Computed values

When MgZn7O8 (Pm) (-1.5% uniaxial strain along [001]) is calculated with HSE06, the calculated minimum direct band gap is 2.673 eV. We ran revPBE on CrN (I4/mmm, tetragonal) (ε_[001] = -1%, uniaxial) and found that its largest on-site spin moment is 2.109 μ_B. In the lab, unstrained CrN (phase not stated) shows an ordered moment of 2.4 μB (for Cr, 77 K). When GaAu3 (Pm-3m, cubic) is calculated with PBEsol, the theoretical density is 16.39 g cm⁻³, the average nearest-neighbor distance is 2.871 angstrom, the lattice constant a is 4.060 angstrom and the ⟨d⟩ from the Ga site to its 12 NNs is 2.871 angstrom. When rock-salt PbTe (Fm-3m) is calculated with LDA, the shear modulus (VRH average) is 30.35 GPa, the Young's modulus (Voigt–Reuss–Hill average) is 76.17 GPa, the C11 is 144.6 GPa, the C12 is 5.43 GPa and the C44 is 16.08 GPa. In the lab, it shows a shear modulus of 22.6 GPa, a Young's modulus of 56 GPa (cubic, 293 K, polycrystal average from single-crystal data), a C11 of 107.2 GPa (single crystal, 298 K, adiabatic), a C12 of 7.7 GPa (single crystal, 298 K, adiabatic) and a C44 of 13.4 GPa (at 303 K). We ran PBEsol on Ta3NiC4 (Immm) and found that its density of states N(E) averaged over approximately EF ± 0.2 eV is 0.399 states/eV per atom. When NdC3O6H3 (R3m) is calculated with r²SCAN, the degree of spin polarisation around EF is 100 % and the largest on-site spin moment is 2.688 μ_B. We ran HSE06@PBE on a sheet of Bi4SeTe5 (+3.6% uniaxial strain in its plane, at right angles to a shortest lattice vector, other dimensions held) and found that its conduction band minimum below the vacuum level is 4.6 eV. We ran HSE06@PBE on Al3Ga2Sb2As3 (Cm, monoclinic) and found that its calculated minimum direct band gap is 1.646 eV. When Cr3WO8 (Pm, monoclinic) is calculated with MACE-MPA-0 (machine-learned potential), the compression modulus is 113 GPa. We ran PBE on PdSrO2 (P4/mmm, tetragonal) and found that its average Fermi velocity is 2.542 10⁵ m/s, its shear modulus (VRH average) is 51.77 GPa, its Young's modulus (Voigt–Reuss–Hill average) is 133.4 GPa, its C11 is 243.5 GPa, its C12 is 125.2 GPa and its C13 is 39.37 GPa. When spinel Ga2CdO4 (ε_[110] = -1%, uniaxial) is calculated with PBE, the strain-induced change in total energy is 0.716 meV per atom and the uniaxial tensile stress (negative in compression) is -1.622 GPa. When Al2In2N3Sb (P3m1, trigonal) (pressurized to 1 GPa) is calculated with r2SCAN+D3(BJ), the volume per atom is 16 Å³/atom. When Fe2CaSrO6 (P4/mmm, tetragonal) (biaxially strained by +3% in the (100) plane, cell otherwise fixed) is calculated with PBE (remark: doubtful), the strain-induced change in total energy is 18.21 meV per atom. When MgAgAs-type PtTiGe ((001) biaxial strain, ε = +1.6%) is calculated with PBE+SOC (remark: doubtful), the average electron effective mass is 0.50 m_e. When Ga2PAs (Pm, monoclinic) ((010) biaxial strain, ε = +1.2%) is calculated with PBE, the average electron effective mass is 0.04 m_e. When Cu2SiO4 (I41/amd, tetragonal) (ε_[001] = -1.5%, uniaxial) is calculated with PBEsol (remark: doubtful), the density of states N(E) averaged over approximately EF ± 0.4 eV is 0.272 states/eV per atom and the uniaxial tensile stress (negative in compression) is -0.561 GPa.